Calculated properties

At the PBEsol level, Pt5CuSi [P4/mmm] shows a compression modulus of 241 GPa.

At the SevenNet-0 (machine-learned potential) level, CdMg₂Se₅Zn₂ [I4̄m2] shows a compression modulus of 49 GPa.

According to PET-OMat-S (machine-learned potential), InPu₂Si [P4/mmm] (remark: not the ground state) has a compression modulus of 60 GPa.

According to EAM (force field), Fe₈MgTi₃ [R3m] has a compression modulus of 174 GPa.

At the r²SCAN level, Br₄K₂Mn [I4/mmm] (remark: not the ground state) shows a compression modulus of 20 GPa.

At the PET-OMAD-S (machine-learned potential) level, Al3GaS4Te2 [Cm] shows a compression modulus of 24 GPa.

According to HISS, Ag₂SrTe₂ [C2/c] has a compression modulus of 33 GPa.

At the PET-OMat-S (machine-learned potential) level, BaPb₃Pd [I4mm] shows a compression modulus of 43 GPa.

At the PET-OMat-S (machine-learned potential) level, Cr₄Mo₂NbTa [P4̄m2] shows a compression modulus of 220 GPa.

Measurements on AsPu (Fm-3m) find a bulk modulus of 69 GPa. At the PBEsol level, AsPu [Fm3̄m] shows a compression modulus of 86 GPa.

At the HSEsol level, elpasolite CrCs₂F₆K shows a compression modulus of 41 GPa.

At the r²SCAN level, ZnSc2O [R-3m] shows a compression modulus of 110 GPa.

At the HSE06 level, BaGe₂PbRu [I4mm] shows a compression modulus of 78 GPa.

According to PBEsol, Pd2AgSn [P4/mmm] has a compression modulus of 152 GPa.

At the PET-OMAD-S (machine-learned potential) level, NbSi₂Ta₃ [Cmcm] shows a compression modulus of 183 GPa.

At the r²SCAN level, HfNi₇ [P6̄m2] (remark: doubtful) shows a compression modulus of 200 GPa.